Calculated properties

* NiPt (space group Pm-3m): rSCAN density of states N(E) averaged over approximately E_F ± 0.2 eV 1.452 states/eV per atom, average Fermi velocity 3.674 10⁵ m/s
* monoclinic InSe, +1.5% equibiaxial strain in (010): LDA computed E_g (direct) 0.932 eV; vs expt.: unstrained InSe (rhombohedral, R3m): smallest direct gap = 1.35 eV
* MgCdGeSiO6 (space group R3), -1.5% biaxial strain in the (0001) plane: r2SCAN electron effective mass 0.34 m₀
* nickel oxide (Ni₃O₄) (space group No. 227): PBEsol ρ_calc 6.189 g/cc, mean nearest-neighbour distance 1.893 Å, a-axis lattice constant 8.017 Å, mean first-shell distance at the Ni site 1.913 Å
* SnSi₅Ge₆ (space group No. 6): PET-OMAD-S (machine-learned potential) enthalpy of formation 0.0 eV/atom
* Re4S5Se3 (space group Pm), -1.5% biaxial strain in the (001) plane: PBE+D3(BJ) largest Re–ligand distance in the first coordination shell 3.006 Å, lattice strain perpendicular to the (001) planes 1.125 %
* ordered Mg₀.₄Cd₀.₂Zn₀.₄O (space group No. 160), +3% axial strain along [0001] at fixed cross-section: mBJ hole effective mass m_h* harmonically averaged over directions 1.392 m₀
* ZrSnSe2Te2, sheet, +3% biaxial strain in its plane: PBE density of states N(E) averaged over approximately E_F ± 0.2 eV 0.289 states/eV per atom, E_strain 14.71 meV/atom, average in-plane stress σ_2D (+ tensile, − compressive) 1.542 N/m
* TiSiC₂ (space group No. 160): r2SCAN+rVV10 (remark: doubtful: it includes the strain energy of another functional's geometry) enthalpy of formation -0.2 eV/atom
* platinum palladium silicide (PtPdSi₂) (space group No. 31), [010] axis strained uniaxially by +1%: PBE largest Si–ligand distance in the first coordination shell 2.869 Å, mean transverse strain ε_trans -0.300 %
* rubidium rhodium gold carbide (Rb₄RhAuC₄) (space group No. 164): MACE-MPA-0 (machine-learned potential) single-crystal elastic constant C44 4.81 GPa
* ordered GeSe₀.₂₅Te₀.₇₅ (space group No. 123): r2SCAN a-axis lattice constant 4.169 Å, c lattice constant 11.76 Å, ρ_calc 6.115 g/cc, mean nearest-neighbour distance 2.898 Å
* copper titanium oxide (Cu₃Ti₄O₁₂) (space group No. 204): PBEsol density of states N(E) averaged over approximately E_F ± 0.4 eV 0.299 states/eV per atom
* phenacite-type Ge₃N₄: RPBE (remark: doubtful: it includes the strain energy of another functional's geometry) relative energy vs. the I4̄3d polymorph -59.37 meV/atom
* tetragonal LaOF (space group P4/nmm): PBE (remark: doubtful: the cell is unstable against strain in DFT) single-crystal elastic constant C11 127.7 GPa, single-crystal elastic constant C12 19.09 GPa, single-crystal elastic constant C13 64.23 GPa, single-crystal elastic constant C33 161.4 GPa, single-crystal elastic constant C44 -13.33 GPa
* ordered Mg₀.₅Zn₀.₅O (space group No. 160), +1.5% biaxial (0001) strain at constant perpendicular cell length: PBE (remark: without LO-TO splitting) highest Γ-point phonon frequency 511 cm^-1
* chalcopyrite CuAlS₂: vdW-DF-cx enthalpy of formation -0.9 eV/atom
* TiZrS4 (space group P3m1), -1.5% uniaxial strain along [11-20]: GLLB-SC computed E_g (direct) 1.077 eV
* ordered In₀.₅Al₀.₅N (space group No. 156), +0.8% equibiaxial strain in (0001): WC E_strain 1.594 meV/atom, mean in-plane stress σ_∥ (positive = tensile) 2.401 GPa
* TaNb5N6 (space group C2/m), +1% biaxial strain in the (001) plane: optB88-vdW computed bandgap 0.0 eV
* Ti3Mn3InP (space group Amm2), on the lattice of Ti3Mn3InAs: PBEsol (remark: doubtful) density of states N(E) averaged over approximately E_F ± 0.2 eV 0.834 states/eV per atom, spin polarization ratio near the Fermi energy -14.73 %, max. atomic spin moment m_s 2.389 μB
* ordered PtS₀.₅Se₁.₅, ultrathin sheet, both in-plane lattice constants changed by +2.4%: PBE mean nearest-neighbour distance 2.490 Å, thickness excluding van der Waals radii 2.596 Å, distance from platinum to the closest atom in its first coordination shell 2.436 Å, largest Pt–ligand distance in the first coordination shell 2.566 Å
* WS2 (space group P63/mmc), -1.2% biaxial strain in the (0001) plane: GFN1-xTB (tight binding) E_strain 3.775 meV/atom, mean in-plane stress σ_∥ (positive = tensile) -3.012 GPa
* beryllium hafnium silicide (BeHfSi) (space group No. 194): PBE mean atomic volume 14 Å³/atom
* rock-salt PbTe (space group No. 225), [001] axis strained uniaxially by +1%: PET-MAD-S 1.6 (machine-learned potential) mean atomic volume 35 Å³/atom; vs expt.: unstrained PbTe (Fm-3m): volume = 33.61 Å³/atom (298 K, diffraction)
* KMoS2 (space group P-1), +1% uniaxial strain along [100]: PBEsol E_strain 0.681 meV/atom, σ (uniaxial, tension positive) 1.335 GPa
* ordered GaAs₀.₂Sb₀.₈ (space group No. 119), +2% equibiaxial strain in (110): PBE a-axis lattice constant 4.347 Å, c lattice constant 31.11 Å, ρ_calc 5.149 g/cc, mean nearest-neighbour distance 2.662 Å, distance from gallium to the closest atom in its first coordination shell 2.583 Å, largest Ga–ligand distance in the first coordination shell 2.697 Å
* intermetallic NiAl₂ (space group No. 164), [0001] axis strained uniaxially by -1.6%: PBEsol (remark: without LO-TO splitting) highest Γ-point phonon frequency 376 cm^-1
* intermetallic IrRhCu₆ (space group No. 187), pressurized to 12 GPa: PBEsol a-axis lattice constant 5.089 Å, c lattice constant 4.116 Å, ρ_calc 12.17 g/cc, mean nearest-neighbour distance 2.515 Å, distance from rhodium to the closest atom in its first coordination shell 2.543 Å, largest Rh–ligand distance in the first coordination shell 2.544 Å
* ZnWO3 (space group R-3c): MACE-MPA-0 (machine-learned potential) (remark: doubtful: it relaxed to a cell whose proportions differ from the given one's by over 8%; without LO-TO splitting) highest Γ-point phonon frequency 499 cm^-1
* mercury cadmium telluride (Hg₂CdTe₃) (space group No. 156): PBE+D3(BJ) mean atomic volume 35 Å³/atom
* LiCdPtSn (space group F-43m): MACE-MPA-0 (machine-learned potential) incompressibility 83 GPa